Within r2SCAN, InTi5N4 in P-3m1, No. 164 is found to have an average volume per atom of 11.4 Å³ per atom. PbTi2SnW2O12 in Pc, No. 7 was studied in DD-r2SCANH with spin-orbit coupling, where its calculated bandgap equals 2.85 eV. Within r2SCAN, Cu5Al9TiS20 in Cm, No. 8 is found to have an E_f of -1.00 eV per atom. Within HSE06, K3Li4Lu7SnO16 in R3m, No. 160 is found to have a net spin moment of 0.00 μB/atom. NbMoO4 in P2/c, No. 13 was studied in r2SCAN+U, where its average volume per atom equals 11.8 Å³ per atom. Within r2SCAN, Sn2Ge3PI in Fdd2 is found to have a shear modulus of elasticity of 27 GPa and a Young's modulus of 69 GPa. ScBeB2 in Cmcm, No. 63 was studied in r2SCAN, where its shear modulus of elasticity equals 190 GPa and its Young's modulus equals 419 GPa. Nb2SiTe4 in P2_1/c, No. 14 (temperature: 300, mass of: Si, mass: 118.7) was studied in Boltzmann equation in r2SCAN+rVV10, with Si's mass set to 118.7, where its relative coherence contribution to the lattice thermal conductivity at room temperature (BTE, r2SCAN, one element's mass changed) equals 0.96 %, its four-phonon scattering fraction for heat-carrying modes at room temperature from the Boltzmann transport equation with r2SCAN and an altered atomic mass for one element equals 2.4 %, its mean free path Λ_50 at which the normalized cumulative κ_lat reaches 0.5 (r²SCAN BTE, one element's mass modified, T = 300 K) equals 93.2 nm, its r2SCAN phonon thermal conductivity in the a direction at room temperature from Boltzmann transport theory with one element's mass artificially altered equals 2.59 W m-1 K-1, its r2SCAN lattice thermal conductivity κ_lat in the b direction at room temperature from the Boltzmann transport equation with one element's mass altered equals 13.16 W m-1 K-1 and its c-axis lattice thermal conductivity at room temperature from the Boltzmann transport equation in r2SCAN with the atomic mass of one element altered equals 14.94 W m-1 K-1. Within r2SCAN+rVV10, Zn3CoS4 in P-43m is found to have an average volume per atom of 19.1 Å³ per atom. Within HSE06, on the structure from r2SCAN, Gd2Te2O7 in Fd-3m, No. 227 is found to have an ion-clamped dielectric constant from the HSE06 hybrid functional of 6.01. Within r2SCAN, CaZnO2 in Pnma, No. 62 is found to have an average volume per atom of 11.9 Å³ per atom. Within r2SCAN, Mg2GeS3 in P-3m1, No. 164 is found to have an E_f of -1.12 eV per atom. AlBO3 (aluminium orthoborate) in P-62c, No. 190 was studied in HSE06, where its calculated direct gap E_g^dir equals 8.17 eV. Within r2SCAN+U, Li2CuTiO4 in C2/m is found to have a max. atomic moment of 0.68 Bohr magnetons, a magnetisation μ_0M of 0.00 T and a magnetic energy difference ΔE = E_other − E_FM (lowest-energy other order) of -2 meV per magnetic atom. Within HSE06, MgTe in F-43m is found to have a calculated bandgap of 3.33 eV. When it is measured, the band gap is 3.6 eV. Y2AlTeSeBr3Cl2 in P-1, No. 2 was studied in r2SCAN, where its compression modulus equals 9 GPa.